LiCuO (I4/mmm)
functional: r²SCANh
E_f: -1.3 eV per atom
measured: formation enthalpy -391.9 kJ/mol (powder, 298 K, oxide melt drop solution calorimetry)

orthorhombic BiGaO4 (Cmmm)
functional: HSE
E_f: -1.2 eV per atom